Simulation summary

* monoclinic MoNbAs₃ in C2/m, biaxially strained by -1.6% in the (100) plane: HSE06 theoretical band-gap energy 0.0 eV
* BaNb2O6 in Pmma, +1.6% biaxial strain in the (010) plane, other dimensions held: LDA theoretical band-gap energy 1.7 eV [lab value: unstrained BaNb2O6 (C2221): band gap = 3.77 eV (powder, diffuse reflectance)]
* orthorhombic zinc telluride in Pnma, under 0.5 GPa: WC theoretical band-gap energy 1.1 eV [lab value: ZnTe (F-43m) at ambient pressure: band gap = 2.26 eV]
* orthorhombic Mn₃Al₃SiGe₂ in Aem2: PBEsol theoretical band-gap energy 0.4 eV
* monoclinic gold(III) chloride in P2₁/c, biaxially strained by -1% in the (001) plane: evGW@r2SCAN theoretical band-gap energy 4.4 eV
* rhombohedral ZrTiPd₂Si₂ in R3m: HSEsol theoretical band-gap energy 1.1 eV
* rhombohedral YAlCO in R-3m, uniaxially strained by -0.8% along [11-20]: LAK theoretical band-gap energy 0.9 eV
* tetragonal Ca₂HfTiO₆ in I4/m, uniaxially strained by +1.6% along [100]: GW (G0W0 from r2SCAN) theoretical band-gap energy 4.8 eV